Simulation summary

- ordered K₀.₅Li₀.₅S₂ (C2/c): r2SCAN formation enthalpy -0.73 eV per atom
- Ca₅V₃O₁₃ (P1̄): r2SCAN+U total magnetic moment per atom 0.00 Bohr magnetons per atom
- gallium(III) sulfide (I4cm): r2SCAN total magnetic moment per atom 0.00 Bohr magnetons per atom
- NiCu₂Au₅ (Pbam): r2SCAN formation enthalpy 0.00 eV per atom
- MgAl₂SiP₄ (I4̄2m): r2SCAN total magnetic moment per atom 0.00 Bohr magnetons per atom
- silver hexafluorotantalate (Ia3̄): r2SCAN+rVV10 formation enthalpy -2.99 eV per atom
- LiMgRuIrSi₂ (P222₁): r2SCAN formation enthalpy -0.59 eV per atom
- ScCu24Al7 (Fm-3m), (110) surface: r2SCAN specific surface energy 1.54 J m-2
- (100)-oriented La₂InGe₂ surface (P4/mbm): r2SCAN+rVV10 workfunction 3.62 eV
- bismuth oxide (P1): r2SCAN bulk modulus K 44 GPa; vs experimental value: Bi2O3 (alpha, monoclinic, P21/c): bulk modulus 85.4 GPa (powder, 300 K, high-pressure synchrotron XRD)
- NaNiAsO₄ (R3̄): r2SCAN+U formation enthalpy -1.64 eV per atom
- (110)-oriented MgMnHfO₄ surface (P4₁22): r2SCAN+U specific surface energy 1.28 J m-2
- Al3BC (R3m): HSE06 calculated Eg 0.13 eV
- ScZr₂V₃N₃ (P4/mmm), Hᵢ defect: r2SCAN interstitial hydrogen binding energy 0.34 eV, partial atomic volume of a single added H atom 0.4 Å^3, M_tot(host cell + one H atom) − M_tot(host cell) -1.34 μ_B
- Rb₂Ti(IO₃)₆ (R3̄): DD-r2SCANH with spin-orbit coupling calculated Eg 4.88 eV
- Zr3Pt2CuIn2Sb (Cm), (20-1) surface: r2SCAN (remark: may be polar) specific surface energy 1.78 J m-2
- In₃TaTe₄ (Pnma): HSE06 calculated lowest direct bandgap 1.41 eV
- (100)-oriented HfNi₃ surface (I4/mmm), treated as non-magnetic: r2SCAN workfunction 4.26 eV
- LuMn₂₆Co₂₇ (R3m): r2SCAN total magnetic moment per atom 2.10 Bohr magnetons per atom
- BaTh₂Sb₂S (P4/nmm): r2SCAN+rVV10 formation enthalpy -1.52 eV per atom
- KAgHgGeS₄ (I4̄): r2SCAN total magnetic moment per atom 0.00 Bohr magnetons per atom
- (100)-oriented Hg₂Ti₃Ta₂O₁₃ surface (C2/c): r2SCAN+U specific surface energy 0.38 J m-2
- VW₃C₄ (P6₃mc): PBEsol modulus of rigidity (G) 239 GPa, Young's modulus (Y) 593 GPa
- Ce₃SbN (P6₃/mmc): r2SCAN bulk modulus K 50 GPa
- La2NiO3F2 (Cccm): r2SCAN+U highest magnetic moment on any atom 1.67 μ_B, saturation magnetic polarisation Js 0.00 T, energy change from FM to the most stable non-FM ordering -81 meV per magnetic atom
- SrCa₂Al₂N₄ (Cc): an estimate of Ce³⁺'s light (PBEsol ΔSCF and a learned potential's force constants, scaled to measurement) estimated photon energy of 5d → 4f emission from trivalent cerium 1.65 eV
- BaSb₂O₄ (C2): r2SCANh calculated Eg 2.88 eV
- (100)-oriented Hf₆NbN₈ surface (Fm3̄m): r2SCAN (remark: on the Hf2NbN4 side of (100), next to Hf and N) r2SCAN E_act for surface dissociation of H₂ (gas-phase initial state) 0.3 eV, kinetic barrier to dissociation of surface-bound H₂ with the r2SCAN meta-GGA 0.47 eV, r2SCAN transition-state energy for H₂ dissociation 0.30 eV, DFT-r2SCAN energy of side-by-side H₂ dissociation products -0.31 eV
- Li₂Ti₃N₄ (R3̄m): r2SCAN, for its lowest face E_surf 0.27 J m-2, Φ 2.61 eV
- Cd5Fe6O14 (Cmc21): r2SCAN total magnetic moment per atom 0.00 Bohr magnetons per atom
- (001)-oriented Cs₃BAs₂ surface (C2/c): r2SCAN+rVV10 specific surface energy 0.29 J m-2
- (0001)-oriented PtSn₄Te₂ surface (P3̄m1): r2SCAN specific surface energy 0.08 J m-2